GaAlN2 (R3m) by GW (G₀W₀@PBEsol) → theoretical band gap Eg 4.10 eV
tetragonal sodium aluminum hydride, biaxially strained by -1.5% in the (001) plane by HSE06@PBE → theoretical band gap Eg 5.75 eV
ZrOS (zirconium oxysulfide) (F-43m), lattice fixed to that of CeOS by WC → theoretical band gap Eg 1.05 eV
rock-salt RbI (Fm-3m), at 1.5 GPa by MS2 → theoretical band gap Eg 4.80 eV; vs experiment: RbI (rocksalt, Fm-3m) at ambient pressure: band gap = 6.1 eV
Ba2FeNbO6 (barium iron niobate) (Amm2), ε_biax = -1.5% in the (001) plane, all other strains zero by GGA-PBE → theoretical band gap Eg 0.00 eV
As2Se3 (arsenic selenide), 2D sheet, +1.2% uniaxial strain along the shortest lattice vector by HSE06+D3(BJ) → theoretical band gap Eg 1.20 eV
NaGaSSe (P-6m2) by HSE → theoretical band gap Eg 0.00 eV
ZnGeCl6, sheet by DFT-LDA → theoretical band gap Eg 2.53 eV
WO3 (tungsten(VI) oxide) (P-42_1m), biaxially strained by +2.4% in the (001) plane by HSE06@PBE → theoretical band gap Eg 3.16 eV; vs experiment: unstrained WO3 (monoclinic, P21/c): band gap = 2.8 eV
ScGa4Al3N8 (Pm), -1% strain applied along the [100] axis by GGA-PBEsol → theoretical band gap Eg 2.69 eV
WCrSi4 (Cmmm), biaxially strained by -0.8% in the (001) plane by WC → theoretical band gap Eg 0.00 eV
Mo2WSe9 (P-3m1) by GGA-PBEsol → theoretical band gap Eg 0.00 eV
Ca2IrO4 (Cmce) by HSEsol → theoretical band gap Eg 0.00 eV
Mg3ZnS4 (C2/m) by HSE06@PBE → theoretical band gap Eg 2.73 eV
SnSi4Ge11 (Pm), biaxially strained by +1% in the (010) plane by HSE → theoretical band gap Eg 0.59 eV
BiAlPAs (Pmm2) by RPBE → theoretical band gap Eg 0.00 eV